| Formula | Symmetry | System | Functional | Result | measured |
|---|---|---|---|---|---|
| TiTaFePt | #216 | on the lattice of TiTaFeCo | DFT (r2SCAN) | bulk modulus B 309 GPa | - |
| Ca$_{3}$SiO | #62 | +0.5% biaxial strain in the (010) plane | DFT (PBEsol) | calculated band-gap energy 0.00 eV | unstrained Ca3SiO (Pnma): band gap 0.87 eV (powder, diffuse reflectance) |
| AgNiIn2 | P3m1 | - | PET-OMat-S (machine-learned potential) | volume per atom 19.6 A^3/atom | - |
| 1T-MoS2 | P-3m1 | at 2 GPa | rev-vdW-DF2 | volume per atom 16.9 A^3/atom | MoS2 (R3m) at ambient pressure: volume 17.73 Å³/atom (diffraction) |
| α-HgS | - | - | DFT-LDA | calculated band-gap energy 1.52 eV | band gap 2.1 eV (red form) |
| MoInO$_{4}$ | #65 | - | MACE-MPA-0 (machine-learned potential) | lowest ω$_{opt}$(Γ) (< 0 if imaginary) 91.76 1/cm | - |
| ordered TiIn$_{0.8}$Ga$_{0.2}$ | #123 | +3% uniaxial strain along [110] | DFT (r2SCAN) | electronic DOS in a window of about ±0.2 eV centered on the Fermi energy 0.736 states/eV per atom; energy difference ΔE with respect to the unstrained lattice 5.927 meV atom⁻¹; uniaxial stress σ (positive in tension) 3.662 GPa | - |
| LiH$_{3}$NI | #4 | - | HSE06+D3 | lattice parameter a 4.496 Å; unit-cell parameter b 5.999 Å; c-axis length 7.442 Å; ρ$_{calc}$ 2.616 g/cm3; nearest-neighbor distance averaged over all atoms 1.475 Å; conventional unit cell angle β 107.4 ° | - |
| GePb$_{3}$ | #59 | - | DFT (r2SCAN) | formation energy per atom 0.21 eV/atom | - |
| BaNa6P | R-3m | - | DFT (r2SCAN) | electronic DOS in a window of about ±0.2 eV centered on the Fermi energy 0.487 states/eV per atom | - |
| NaClF | #139 | - | DFT (r2SCAN) | volume per atom 17.0 A^3/atom | - |
| Na$_{3}$Mn$_{2}$BiO$_{6}$ | #12 | at 15 GPa | PBEsol+SOC | net spin moment 0.00 Bohr magnetons per atom | - |